Within PET-MAD-S 1.6 (machine-learned potential), rhombohedral ordered GaP0.5Sb0.5 (space group R3m) (-2.4% uniaxial strain along [0001]) is found to have a mean atomic volume of 24.1 A^3/atom. hexagonal RuScP (space group P-62m) was studied in PET-OMat-S (machine-learned potential), where its mean atomic volume equals 15.0 A^3/atom. orthorhombic Al5P2As2Sb (space group Imm2) was studied in DFT-PBEsol, where its mean atomic volume equals 22.9 A^3/atom. Within r2SCAN+rVV10, orthorhombic Cd2Fr2BrCl5 (space group Amm2) is found to have a mean atomic volume of 30.9 A^3/atom. monoclinic PtPdSrBaH8 (space group Cm) was studied in MS1, where its mean atomic volume equals 13.5 A^3/atom. RuRh2Pt (space group I-4m2) (+1.5% uniaxial strain along [001]) was studied in PET-OMat-S (machine-learned potential), where its mean atomic volume equals 14.4 A^3/atom. orthorhombic Cd4MgSeTe4 (space group Imm2) was studied in DFT (LDA), where its mean atomic volume equals 32.1 A^3/atom. VNbC2 (space group R-3m) was studied in r2SCAN-L, where its mean atomic volume equals 10.2 A^3/atom. trigonal NbHfZrN3 (space group P3m1) (-0.75% biaxial strain in the (0001) plane) was studied in DFT-HSE06, where its mean atomic volume equals 11.2 A^3/atom. Within DFT-r2SCAN, tetragonal ordered Sr0.5Ca0.5O (space group I41/amd) is found to have a mean atomic volume of 15.5 A^3/atom. Within LAK, B19 PtV is found to have a mean atomic volume of 14.4 A^3/atom. As measured, PtV (P4/mmm) has a volume of 14.08 Å³/atom (diffraction). Within PET-MAD-S 1.6 (machine-learned potential), TlPS2Se2 (space group P1) is found to have a mean atomic volume of 27.7 A^3/atom. cubic TiNH (space group F-43m) was studied in DFT-PBEsol, where its mean atomic volume equals 8.3 A^3/atom. Within BLYP, trigonal PtSi4C4Sn (space group P3m1) (+1.5% biaxial strain in the (11-20) plane) is found to have a mean atomic volume of 14.0 A^3/atom. Within PET-MAD-S 1.6+D3(BJ) (machine-learned potential), In3GaAl2Sb6 (space group P3m1) is found to have a mean atomic volume of 31.6 A^3/atom. Within r2SCAN-L, MgGa2Se4 (space group P-42m) is found to have a mean atomic volume of 25.2 A^3/atom. Within DFT-r2SCAN, orthorhombic ordered Hg0.25Mg0.75Te (space group Amm2) (-2% uniaxial strain along [001]) is found to have a mean atomic volume of 34.1 A^3/atom. Within DFT (LDA), ThCr2Si2-type BaRu2As2 (space group I4/mmm) is found to have a mean atomic volume of 20.3 A^3/atom. Within SevenNet-0 (machine-learned potential), rhombohedral VTa2WC3 (space group R3m) is found to have a mean atomic volume of 11.7 A^3/atom. Within DFT-HSE06, Cu4PtAl5 (space group P4/mmm) is found to have a mean atomic volume of 13.6 A^3/atom. Within HISS, orthorhombic VAl3Fe6Si2 (space group Cmmm) is found to have a mean atomic volume of 10.6 A^3/atom. Within DFT-r2SCAN, rock-salt MgSe (space group Fm-3m) (-1.5% uniaxial strain along [111]) is found to have a mean atomic volume of 20.2 A^3/atom. Within DFT-PBEsol, tetragonal Ga4N2PAs (space group I-42m) is found to have a mean atomic volume of 15.9 A^3/atom. Within DFT-PBEsol, orthorhombic Zn4La4AsP3 (space group Imm2) is found to have a mean atomic volume of 20.5 A^3/atom.